Simulation summary

crystal, symmetry, case, method, remark, result, expt.
SnGeSi4N8, No. 6, biaxially strained by -1.5% in the (001) plane, PBEsol, -, calculated smallest direct gap 2.771 eV, -
ScPb2TaSe6, No. 225, -, SevenNet-l3i5 (machine-learned potential), -, formation energy -0.65 eV per atom, -
Cu3Zn2Al, No. 123, -, PW91, -, density of states within about 0.2 eV of the Fermi level 0.234 states/eV per atom, -
bcc Sb, -, -, LDA, -, volume 25.5 Å³ per atom, "Sb (R-3m): volume = 29.96 Å³/atom (4 K, diffraction)"
Ir2Co5Ni, No. 12, +1.6% uniaxial strain parallel to [100], PBEsol, -, lattice constant a 8.842 Å; lattice constant b 5.097 Å; lattice constant c 4.358 Å; density 13.23 g/cm³; mean distance to the nearest neighbour 2.520 Å; shortest distance from Ir to its first shell of neighbours 2.523 Å, -
hcp Ru, No. 194, pressurized to 2 GPa, r²SCAN, -, density of states within about 0.2 eV of the Fermi level 0.753 states/eV per atom; mean Fermi velocity 6.906 10⁵ m/s, -
6H-SiC, -, biaxially strained by +2.4% in the (11-20) plane, PBEsol, -, lattice constant a 3.129 Å; lattice constant c 15.47 Å; density 3.094 g/cm³; mean distance to the nearest neighbour 1.900 Å; shortest distance from Si to its first shell of neighbours 1.899 Å; longest distance from Si to its first shell of neighbours 1.933 Å, "unstrained SiC (6H, P63mc): a = 3.081, c = 15.117 Å (high purity), density = 3.217 g/cm³ (X-ray)"
LaLuAl2O6, No. 14, -, r²SCAN, -, mean distance from the La site to its 4 nearest neighbours 2.361 Å, -
ordered Hf0.75Zr0.25O2, No. 25, biaxially strained by +1.5% in the (010) plane, PBEsol, -, "mean in-plane stress, positive in tension 4.033 GPa", -
ordered Al0.5Ga0.5P, No. 115, -, PET-OMAD-S+D3(BJ) (machine-learned potential), -, formation energy -0.44 eV per atom, -
Au3Ni3Sn2, No. 187, -, PBEsol, -, density 13.22 g/cm³; lattice constant a 5.853 Å; lattice constant c 4.250 Å; mean distance from the Ni site to its 12 nearest neighbours 2.815 Å, -
WMo2S4Se2, No. 8, "uniaxial strain ∥ [010]: +1.5%, transverse dimensions constant", PET-OMat-S+D3(BJ) (machine-learned potential), -, "energy relative to the unstrained cell 2.520 meV/atom; uniaxial stress, positive in tension 2.880 GPa", -
NbAl, No. 65, -, r²SCAN, -, density of states within about 0.2 eV of the Fermi level 0.429 states/eV per atom; mean Fermi velocity 5.607 10⁵ m/s; shear modulus (Hill average) 74.01 GPa; Young's modulus (Hill average) 191.3 GPa; Poisson's ratio (Hill average) 0.292; longitudinal speed of sound in a polycrystal 6.530 km/s, -
Zr2Ni3Si4, No. 64, -, PBE, -, magnetic moment 0.00 μB per atom, -
Ga2Al2AsSb3, No. 160, -, MACE-MPA-0 (machine-learned potential), -, bulk modulus 52 GPa, -
HfFe3, R-3m, -, r²SCAN, -, density 10.18 g/cm³; mean distance to the nearest neighbour 2.522 Å; mean distance from the Fe site to its 12 nearest neighbours 2.704 Å, -
D022 NbAl3, No. 139, under +1.5% shear between [110] and [001], PBEsol, -, density of states within about 0.2 eV of the Fermi level 0.133 states/eV per atom; energy relative to the unstrained cell 1.201 meV/atom; shear stress 1.641 GPa, -
BaSrHfTiO6, No. 47, biaxially strained by -1% in the (100) plane, PET-OMAD-S (machine-learned potential), -, volume 12.9 Å³ per atom, -
Sc4InGaN6, No. 6, -, r²SCAN, -, mean electronic relative permittivity 8.355, -
CoPt4Pd3Si8, Pm, -, SCAN, -, density of states within about 0.4 eV of the Fermi level 0.240 states/eV per atom, -
Pt3Ni3Pb2, No. 115, -, RPBE, doubtful, density of states within about 0.2 eV of the Fermi level 0.407 states/eV per atom, -
CdZn5S3Se3, Cm, +3% biaxial strain in the (100) plane, LDA, -, "hole mass (harmonic mean over directions) 0.304 m_e; energy relative to the unstrained cell 14.71 meV/atom; mean in-plane stress, positive in tension 3.760 GPa", -
Be3MgO4, No. 6, -, PBEsol, -, static dielectric constant 8.0, -
MgHgSeTe, No. 156, -, PBE, doubtful: the gap is so narrow that the bands may be inverted, hole mass (harmonic mean over directions) 0.093 m_e, -